* Mg2LaAg (space group F-43m), strontium-for-lanthanum substitution (Sr(La)), substituted fraction x = 1/8: LDA (remark: doubtful: it includes the strain energy of another functional's geometry) substitution energy 0.64 eV
* IrPt3Si4 (space group Pm), Ag substituting for Pt (site 3 of 3), 16.7% Ag: r2SCAN lattice constant a 5.565 Å, lattice constant b 3.582 Å, lattice constant c 6.025 Å, mean distance from the doped site to its 10 nearest neighbours 2.693 Å, change in volume per atom 1.202 %
* Ca4Hf4O11 (space group Pm): HSE06 lattice constant a 5.582 Å, lattice constant b 7.982 Å, lattice constant c 5.727 Å
* Co2AlSi(110) surface (space group P4/mmm), slab thickness = 3.8 Å: LDA work function 5.06 eV
* BaSc4Al5(110) surface (space group P4/mmm), slab thickness = 9.8 Å: HSE03 (remark: doubtful: it includes the strain energy of another functional's geometry) surface energy 0.97 J/m2
* Ba3SrCu4O8 (space group Cm): MACE-MPA-0 (machine-learned potential) formation energy -1.78 eV/atom
* Ag2HgGeS2Se2 (space group C2), gallium-for-mercury substitution (Ga(Hg)), substituted fraction x = 1/4: HSE06 computed widest gap near the Fermi level 0.441 eV, computed gap between filled and empty levels 0.000 eV
* Y5PtZn4(101) surface (space group P4/mmm), slab thickness = 13.8 Å: PET-OMAD-S (machine-learned potential) surface energy 1.22 J/m2
* Ag4Cu(110) surface (space group Pmmm), slab thickness = 9.1 Å: vdW-DF3-opt1 work function 4.76 eV
* Ni2GaSi(110) surface (space group P4/mmm), slab thickness = 7.9 Å: HSE06 computed band gap 0.00 eV
* FePtPdNi(11-20) surface (space group R3m), slab thickness = 5.3 Å: r2SCAN work function 4.56 eV
* chalcopyrite ZnSiP2 (space group I-42d), Na substituting for Zn, 1 in 8: DD-r2SCANH computed widest gap near the Fermi level 1.313 eV, computed gap between filled and empty levels 0.000 eV, net spin moment of the cell 1 μB, largest spin moment on one atom 0.110 μB [observed: undoped ZnSiP2 (I-42d): band gap 2.07 eV (experimental pseudodirect gap quoted from Landolt-Börnstein)]